How well do first-principles methods describe C6H10Ag2I2N2S2 (P-1)?

Volume. Calculations give 13.26 Å³/atom with r2SCAN+rVV10. Measurements give 13.98 Å³/atom (293 K, diffraction).